Q: What does EAM (force field) give for Mo2CuAl (space group P4/mmm) (remark: without LO-TO splitting)?
A: The top optical phonon is 264 cm⁻¹.

Q: What does r²SCAN+rVV10 give for Ti3Mn (space group Immm)?
A: The volume is 15.0 Å³ per atom.

Task: estimate the r²SCAN+D3(BJ) result for Ge4SF6 (space group R3).
Answer: mean electron mass 0.92 electron masses

Q: What does r2SCAN give for HfTiMoCu (space group P4mm)?
A: The resistivity times mean free path, ρλ (in the basal plane) is 8.754 10⁻¹⁶ Ω m² and the resistivity times mean free path, ρλ (along c) is 10.80 10⁻¹⁶ Ω m².

Task: estimate the HSE03 result for TiMo3 (space group Immm).
Answer: lowest optical phonon at the zone centre (negative if imaginary) 186.1 cm⁻¹

Q: What does rVV10 give for α-FeSi2?
A: The density of states within about 0.2 eV of the Fermi level is 0.436 states/eV per atom and the mean Fermi velocity is 2.301 10⁵ m/s.

Task: estimate the LDA result for Ti3Pt3Ge2C (space group I-4m2).
Answer: theoretical smallest direct gap 0.848 eV

Q: What does OFR2 give for HfTiMnCo (space group P4mm)?
A: The density of states within about 0.2 eV of the Fermi level is 0.494 states/eV per atom and the mean Fermi velocity is 2.979 10⁵ m/s.

Task: estimate the r2SCAN result for V4Nb (space group R-3m) (at a pressure of 12 GPa).
Answer: volume 13.4 Å³ per atom

Task: estimate the PBEsol+SOC result for spinel MgV2O4 (space group Fd-3m) (uniaxial strain ∥ [001]: +0.8%) (remark: not the ground state).
Answer: density of states within about 0.4 eV of the Fermi level 0.648 states/eV per atom, largest spin moment on one atom 1.744 μB and largest orbital moment on one atom, in size 0.039 μB
Measurements on MgV2O4 (Fd-3m) find an ordered moment of 0.47 μB (for V, the component along c, at a low temperature, by neutron diffraction, on a single crystal).

Task: estimate the HSE12 result for BaAgGe3 (space group I4mm).
Answer: theoretical band gap 0.00 eV

Task: estimate the N12 result for ordered BePbP0.5As1.5 (space group C2).
Answer: volume 22.1 Å³ per atom

Task: estimate the r2SCAN result for CdZn2S3 (space group Imm2).
Answer: volume 21.3 Å³ per atom

Task: estimate the r2SCAN result for Cd2Mg2SeTe3 (space group Pmm2).
Answer: density 4.676 g/cm³, mean distance to the nearest neighbour 2.710 Å, lattice constant a 4.535 Å, lattice constant b 9.077 Å, lattice constant c 6.343 Å and mean distance from the Mg site to its 4 nearest neighbours 2.744 Å

Q: What does HSE06 give for LaOs2Al2B (space group P4/mmm)?
A: The energy of formation is -0.64 eV per atom.

Q: What does r2SCAN give for Rb2AcYTe2S2 (space group P2/m)?
A: The volume is 36.1 Å³ per atom.